Calculated properties

At the r2SCAN level, K3Au2Br (P4/mmm) shows an atomic volume of 30.9 Å^3/atom.
At the revPBE0 level, Cd3Zn3S5Te (P3m1) shows an atomic volume of 24.4 Å^3/atom.
According to PET-MAD-S 1.6 (machine-learned potential), FrRb2Ag3As2 (R-3m) has an atomic volume of 31.8 Å^3/atom.
According to PBEsol+D3(BJ), Cs2SrF4 (I4/mmm) has an atomic volume of 22.0 Å^3/atom.
In the lab, ZrGeO4 (I41/a) shows a volume of 10.41 Å³/atom (diffraction). According to WC, ZrGeO4 (Cmmm) has an atomic volume of 11.1 Å^3/atom.
At the LDA level, Mg3CdAt8 (I-42m) shows an atomic volume of 41.2 Å^3/atom.
At the HSEsol level, Y2RuPtZn (Imm2) shows an atomic volume of 19.6 Å^3/atom.
At the PET-OMAD-S (machine-learned potential) level, SrCu2S2 (P-3m1) shows an atomic volume of 17.8 Å^3/atom.
At the LDA level, ScAlN2 (P4/nmm) shows an atomic volume of 9.6 Å^3/atom.
According to AM05, MgYScIn (F-43m) has an atomic volume of 23.8 Å^3/atom.
According to HISS, Ta3Ni (Pm-3n) has an atomic volume of 16.2 Å^3/atom.
At the r2SCAN level, YPd6Sb (P4/mmm) shows an atomic volume of 16.7 Å^3/atom.
According to HSE06, TiZnRhGa (I-4m2) has an atomic volume of 14.2 Å^3/atom.
At the HSE06 level, MoPt4 (I4/m) shows an atomic volume of 15.0 Å^3/atom.
According to LDA, Zr2TiVN4 (P3m1) has an atomic volume of 10.1 Å^3/atom.
According to PBEsol, TiPtCuAl (F-43m) has an atomic volume of 14.1 Å^3/atom.
According to r2SCAN, PbSi5 (C2/m) has an atomic volume of 22.9 Å^3/atom.
According to PET-OMat-S (machine-learned potential), MgHfAgZn (F-43m) has an atomic volume of 18.3 Å^3/atom.
According to HSE06, SrPbZnO2ICl (Cm) has an atomic volume of 24.0 Å^3/atom.
According to LDA, BiSb3Se4Te2 (Pm) has an atomic volume of 27.7 Å^3/atom.
At the PBEsol level, Pb2SeTe (R-3m) shows an atomic volume of 30.8 Å^3/atom.
At the PBEsol level, LaCuAuGe2 (F222) shows an atomic volume of 19.0 Å^3/atom.
According to PBEsol, CsGeSbBr6 (P312) has an atomic volume of 40.0 Å^3/atom.
At the PBEsol level, CsISO2 (Cm) shows an atomic volume of 26.0 Å^3/atom.
According to PET-MAD-S 1.6 (machine-learned potential), MgCd2SeTe2 (Cm) (at 4 GPa) has an atomic volume of 29.8 Å^3/atom.
At the r2SCAN level, AlB2PAs2 (Imm2) ([010] axis strained uniaxially by +1%) shows an atomic volume of 15.9 Å^3/atom.
Experimentally, Sc2Co (I4/mcm) has a volume of 19.04 Å³/atom (diffraction). According to PET-OMat-S (machine-learned potential), Sc2Co (I4/mcm) has an atomic volume of 18.7 Å^3/atom.
According to HSE12s, TaWNb4 (Cmmm) has an atomic volume of 17.5 Å^3/atom.
According to Stillinger-Weber (force field), ZnHgSe2 (Cm) has an atomic volume of 25.3 Å^3/atom.
At the LDA level, La3AuAl3Si2 (P-62m) shows an atomic volume of 21.4 Å^3/atom.
In the lab, Ba3SrNb2O9 (P63/mmc) shows a volume of 16.33 Å³/atom (diffraction). At the MACE-MPA-0 (machine-learned potential) level, Ba3SrNb2O9 (P-3m1) shows an atomic volume of 16.4 Å^3/atom.
As measured, unstrained ZnS (10-layer polytype, P63mc) has a volume of 19.76 Å³/atom (diffraction). At the LDA level, 10H-ZnS ((11-20) in-plane biaxial strain of -0.75%) shows an atomic volume of 18.5 Å^3/atom.